DFT results

24R-zinc monosulfide [R3m], [0001] axis strained by +2%, remaining dimensions unchanged
functional: DFT-PBEsol
conduction-band effective mass: 0.17 m_0
lab value: unstrained ZnS (hexagonal (C6v)): electron mass 0.28 m_e (single crystal)

Cs2NaYCl6 [I4/mmm]
functional: DFT (LDA)
cell volume per atom: 28 A^3/atom
lab value: Cs2NaYCl6 (Fm-3m): volume 30.97 Å³/atom (diffraction)

Zr2CSn MAX phase [P63/mmc], (0001) biaxial strain, ε = +1.5%
functional: DFT-PBE
density of states within about 0.2 eV of the Fermi energy: 0.387 states/eV per atom

Al2SeS [P-6m2]
functional: DFT-r2SCAN
conduction-band effective mass: 0.51 m_0

Ta2CoSr3O9 [C2]
functional: PBE+U
ΔH_f: -3.2 eV/atom

body-centered tetragonal elemental tin [I4/mmm], under uniaxial strain of -2.4% in the [100] direction
functional: DFT-r2SCAN
density of states within about 0.2 eV of the Fermi energy: 0.523 states/eV per atom
⟨v_F⟩: 15.66 10⁵ m/s
axial stress under uniaxial loading (tensile positive): -0.951 GPa

vanadium diboride [P63/mmc]
functional: DFT-PBE
cell volume per atom: 8 A^3/atom
lab value: VB2 (P6/mmm): volume 7.93 Å³/atom (295 K, diffraction)

smithsonite (ZnCO3) [R-3c], +0.75% biaxial strain in the (0001) plane
functional: DFT-PBEsol
lattice strain perpendicular to the (0001) planes: -0.780 %